{"formula": "PbSnTi4Ta2", "sg": "C2, no. 5", "xc": "DFT-r2SCAN", "energy of formation [eV/atom]": -0.13}
{"formula": "Pb2MgS2Se", "sg": "P3m1, no. 156", "case": "(11-20) facet, 10.1 Å film", "xc": "DFT (LDA)", "electron affinity [eV]": 4.06}
{"formula": "TaWMo2N4", "sg": "C2", "case": "neutral N interstitial, 24-atom cell", "xc": "DFT-r2SCAN", "density of states within about 0.4 eV of the Fermi level [states/eV per atom]": 0.378}
{"formula": "Au5Lu2Y", "sg": "Amm2, no. 38", "xc": "DFT-r2SCAN", "transverse speed of sound in a polycrystal [km/s]": 1.637, "elastic Debye temperature [K]": 197.3}
{"formula": "Ta2CaO6", "sg": "C2/m, no. 12", "case": "(010) facet, 5.7 Å film", "xc": "DFT-PBEsol", "calculated smallest direct gap [eV]": 3.836}
{"formula": "Zn2PdTi", "sg": "F-43m, no. 216", "case": "copper at the palladium position, 1 in 8", "xc": "DFT-r2SCAN", "density of states within about 0.4 eV of the Fermi level [states/eV per atom]": 0.410}
{"formula": "Mn3Ge", "sg": "Fm-3m, no. 225", "xc": "r2SCAN+rVV10", "remark": "doubtful: the cells may be in different spin or electronic states, so their differences needn't come from the stated change", "density of states within about 0.4 eV of the Fermi level [states/eV per atom]": 0.842, "spin polarisation near the Fermi level [%]": -46.06, "largest spin moment on one atom [μB]": 3.575, "lab value": "Mn3Ge (P63/mmc): ordered moment = 2.2 μB (for Mn, give or take 0.1, at 10 K, by polarised neutron diffraction, on a single crystal)"}
{"formula": "ordered PbS0.6Te0.4", "sg": "R-3m, no. 166", "case": "(010) facet, 6.5 Å film", "xc": "DFT (LDA)", "work function [eV]": 4.56}